{"compound": "Cd3S2Se", "space_group": "Cmc2_1", "method": "DD-r²SCANH", "computed band gap [eV]": 2.44}
{"compound": "LaPdAuZn intermetallic", "space_group": "R3m", "method": "SevenNet-l3i5 (machine-learned potential)", "lowest optical phonon at the zone centre (negative if imaginary) [cm⁻¹]": 60.84}
{"compound": "beta-GaSe", "space_group": "P63/mmc", "system": "+1% biaxial strain in the (10-10) plane", "method": "rVV10", "computed band gap [eV]": 0.37, "experiment": "unstrained GaSe (P63/mmc): band gap = 2.0 eV"}
{"compound": "Mg4TaNbN6", "space_group": "Cm", "system": "at 5 GPa", "method": "DD-RSH-CAM", "computed band gap [eV]": 3.28}
{"compound": "Cu2SnTe3 (copper tin telluride)", "space_group": "Imm2", "method": "DFT-LDA", "lowest optical phonon at the zone centre (negative if imaginary) [cm⁻¹]": 44.87}
{"compound": "In2BAlAs4", "space_group": "R3m", "method": "DFT-LDA", "density of states within about 0.2 eV of the Fermi level [states/eV per atom]": 0.043}
{"compound": "Ru2Ni3 intermetallic", "space_group": "C2/m", "method": "LDA (VWN)", "density of states within about 0.4 eV of the Fermi level [states/eV per atom]": 1.545, "spin polarisation near the Fermi level [%]": -16.12, "largest spin moment on one atom [μB]": 0.408}
{"compound": "antifluorite Rb2O", "space_group": "Fm-3m", "method": "GGA-PBEsol", "computed band gap [eV]": 1.47}
{"compound": "CsKPbF6 (cesium potassium lead fluoride)", "space_group": "P3m1", "system": "-1% biaxial strain in the (0001) plane", "method": "GGA-PBEsol", "lowest optical phonon at the zone centre (negative if imaginary) [cm⁻¹]": -36.16, "mean electronic relative permittivity": 2.409, "long-wavelength refractive index (mean over directions)": 1.552, "birefringence (extraordinary less ordinary index)": -0.023}
{"compound": "Ta2VB4", "space_group": "Immm", "method": "optB88-vdW", "density of states within about 0.2 eV of the Fermi level [states/eV per atom]": 0.364}
{"compound": "AlGa2InP2As2", "space_group": "Cm", "method": "DFT-LDA", "volume [Å³ per atom]": 22.2}
{"compound": "CsSnF3 (cesium tin fluoride)", "space_group": "R3c", "method": "HSE", "computed band gap [eV]": 4.81}
{"compound": "ScNbIn intermetallic", "space_group": "I4mm", "method": "HSE", "volume [Å³ per atom]": 20.8}
{"compound": "Fr2NaGaF6 (francium sodium gallium fluoride)", "space_group": "Fm-3m", "method": "RS-DDH+SOC", "computed band gap [eV]": 9.33}
{"compound": "K3LuV2O8 (potassium lutetium vanadium oxide)", "space_group": "P-3m1", "method": "r²SCAN+D3(BJ)-ATM", "static dielectric constant": 12.5}
{"compound": "La2Cu2I", "space_group": "P-6m2", "method": "GGA-PBEsol", "density of states within about 0.2 eV of the Fermi level [states/eV per atom]": 0.785, "Drude plasma energy (mean over directions) [eV]": 2.758, "Drude plasma energy (in the basal plane) [eV]": 3.213, "resistivity times mean free path, ρλ (mean over directions) [10⁻¹⁶ Ω m²]": 21.42, "resistivity times mean free path, ρλ (in the basal plane) [10⁻¹⁶ Ω m²]": 16.12}